Simulation summary

formula & symmetry & system & theory & remark & result & experimental value \\
\hline
monoclinic Sn3Rh7 & No. 12 & under an applied pressure of 6 GPa & DFT (r2SCAN) & - & cell volume per atom 15.1 Å³ per atom & - \\
Al5Sb3Se3 & Pmm2 & +2.4% uniaxial strain along [010] & hybrid DFT (HSE06) & - & longest Se–neighbour distance in the first coordination sphere 2.513 angstrom; average transverse strain -0.513 % & - \\
monoclinic Ge2SnSe2Te2 & No. 12 & in the Ge2PtSe2Te2 lattice & rev-vdW-DF2 & - & average distance from each atom to its closest neighbor 2.629 angstrom; mean distance d_avg of the 6 nearest atoms from the Sn site 2.918 angstrom & - \\
rhombohedral LaSiO & No. 166 & - & GW (G0W0@r2SCAN) & - & calculated bandgap energy 0.96 eV & - \\
body-centered tetragonal indium & - & +1% [001] uniaxial strain & PET-OMat-S (machine-learned potential) & - & cell volume per atom 27.5 Å³ per atom & unstrained In (I4/mmm): volume = 25.49 Å³/atom (diffraction) \\
monoclinic Ga4In3P6As & No. 8 & -1.5% biaxial strain parallel to (100) & DFT (r2SCAN) & - & directionally averaged hole effective mass (harmonic mean) 0.205 m₀; energy difference ΔE with respect to the unstrained lattice 5.250 meV/atom; mean in-plane stress (negative in compression) -2.420 GPa & - \\
YFeO3 & Imma & - & PBEsol+DMFT & - & largest long-lived d-shell local moment in the paramagnetic state 4.648 μ_B; largest instantaneous d-electron local moment 4.679 μ_B & - \\
orthorhombic CoMnLaP2 & No. 22 & - & DFT (PBEsol) & - & N(E) within ~0.4 eV of EF 0.703 states/eV per atom & - \\
AlGaS2Se & Cmc21 & -0.8% biaxial strain in the (010) plane & vdW-DF-cx & doubtful & effective mass of electrons 0.51 m₀ & - \\
Zn2LaBiO6 & R-3 & +1.8% shear strain between [11-20] and [1-100] & DFT (r2SCAN) & - & effective mass of electrons 0.49 m₀ & - \\
cubic Sr3BaO4 & No. 221 & - & hybrid DFT (HSE06) & - & formation enthalpy -2.67 eV atom⁻¹ & - \\
monoclinic ULi3O4 & No. 13 & - & PBEsol0 & - & largest single-site spin moment (m_max) 0.841 μ_B & - \\